DFT results

In the lab, TaBaS3 (P63/mmc) shows a = 6.846, c = 5.744 Å (diffraction) and a density of 5.8 g/cm³ (hexagonal, BaVS3 type). We ran DFT (PBEsol) on hexagonal TaBaS3 (P63/mmc) and found that its lattice parameter a is 6.780 Å, its length of lattice vector c is 5.637 Å, its volumetric mass density is 6.133 g/cm3 and its ⟨dNN⟩ is 2.654 Å.
Experimentally, unstrained AlSb (F-43m) has a density of 4.3 g/cm³. We ran DFT (PBEsol) on wurtzite AlSb (P63mc) (+1% biaxial strain in the (11-20) plane) and found that its lattice parameter a is 4.374 Å, its length of lattice vector c is 7.232 Å, its volumetric mass density is 4.156 g/cm3, its ⟨dNN⟩ is 2.675 Å, its min. Sb–1NN distance is 2.675 Å and its largest Sb–ligand distance in the first coordination shell is 2.697 Å.
When orthorhombic SnNiCaO4 (Pnma) is calculated with PBE+U, the lattice parameter a is 11.29 Å, the b is 6.173 Å and the length of lattice vector c is 5.414 Å.
We ran DFT (PBEsol) on tetragonal BaSrTi2O6 (BST50) (P4/mmm) (uniaxially strained by -1% along [001]) and found that its lattice parameter a is 3.947 Å, its length of lattice vector c is 7.790 Å, its volumetric mass density is 5.702 g/cm3, its ⟨dNN⟩ is 2.113 Å, its min. Sr–1NN distance is 2.727 Å and its largest Sr–ligand distance in the first coordination shell is 2.791 Å.
We ran DFT-LDA on monoclinic InSc3YN5 (Cm) and found that its lattice parameter a is 10.60 Å, its b is 3.229 Å, its length of lattice vector c is 7.900 Å, its volumetric mass density is 5.736 g/cm3, its ⟨dNN⟩ is 2.210 Å and its conventional-cell β is 119.0 °.
When Ba2TiPbO6 (Amm2) is calculated with r2SCAN meta-GGA, the lattice parameter a is 8.159 Å, the b is 5.951 Å, the length of lattice vector c is 6.013 Å, the volumetric mass density is 7.118 g/cm3 and the ⟨dNN⟩ is 2.131 Å.
We ran PBE+D3(BJ) on rhombohedral ordered Nb0.5Ta0.5S2 (R3m) (under 1.5 GPa pressure) and found that its lattice parameter a is 3.284 Å, its length of lattice vector c is 34.85 Å, its volumetric mass density is 6.152 g/cm3, its ⟨dNN⟩ is 2.459 Å and its Ta-site bond length averaged over the 6 nearest neighbours is 2.461 Å.
We ran DFT-LDA on trigonal Ir3VTi2 (P3m1) (under 6 GPa pressure) and found that its lattice parameter a is 2.722 Å, its length of lattice vector c is 12.82 Å, its volumetric mass density is 14.60 g/cm3, its ⟨dNN⟩ is 2.606 Å and its Ir-site bond length averaged over the 12 nearest neighbours is 2.697 Å.
In experiments on MnS (Fm-3m), a = 5.21 Å (NaCl type (B1), 299 K) and the density is 3.99 g/cm³ (cubic, theoretical density). When cubic MnS (manganese monosulfide) (Fm-3m) is calculated with DFT (PBEsol) (remark: not the ground state), the lattice parameter a is 4.963 Å, the volumetric mass density is 4.728 g/cm3 and the ⟨dNN⟩ is 2.481 Å.
When SnGeF8 (C2/m) is calculated with PBE+D3(BJ) (remark: doubtful), the lattice parameter a is 9.091 Å.
When cubic Ti4Cr3CaO12 (Im-3) is calculated with PBE+U, the lattice parameter a is 7.554 Å.
We ran DFT (PBE) on orthorhombic TiZrSr2O6 (Pmm2) and found that its lattice parameter a is 4.060 Å, its b is 8.034 Å, its length of lattice vector c is 4.179 Å, its volumetric mass density is 4.999 g/cm3, its ⟨dNN⟩ is 2.094 Å and its min. NN distance for Ti is 1.819 Å.
Experimentally, TaC (rock salt, Fm-3m) has a density of 14800 kg/m³, or 14.8 g/cm³. When trigonal TaC (tantalum monocarbide) (P3m1) is calculated with DFT (PBEsol), the lattice parameter a is 3.399 Å, the length of lattice vector c is 27.43 Å, the volumetric mass density is 11.67 g/cm3, the ⟨dNN⟩ is 2.067 Å, the min. C–1NN distance is 2.053 Å and the largest C–ligand distance in the first coordination shell is 2.088 Å.
When hexagonal CdPtLa2Ge2 (P-6m2) is calculated with DFT (PBEsol), the lattice parameter a is 4.423 Å, the length of lattice vector c is 8.362 Å, the volumetric mass density is 8.563 g/cm3 and the ⟨dNN⟩ is 2.759 Å.
We ran DFT (PBEsol) on CoAgAl2 (P4/mmm) (-3% biaxial strain in the (001) plane) and found that its lattice parameter a is 2.764 Å, its length of lattice vector c is 7.022 Å, its volumetric mass density is 6.832 g/cm3, its ⟨dNN⟩ is 2.513 Å, its min. Co–1NN distance is 2.430 Å and its largest Co–ligand distance in the first coordination shell is 2.430 Å.
We ran DFT-LDA on orthorhombic Ni2CoSi6 (Immm) and found that its lattice parameter a is 3.760 Å, its b is 5.322 Å, its length of lattice vector c is 11.26 Å, its volumetric mass density is 5.084 g/cm3, its ⟨dNN⟩ is 2.290 Å and its min. Co–1NN distance is 2.283 Å.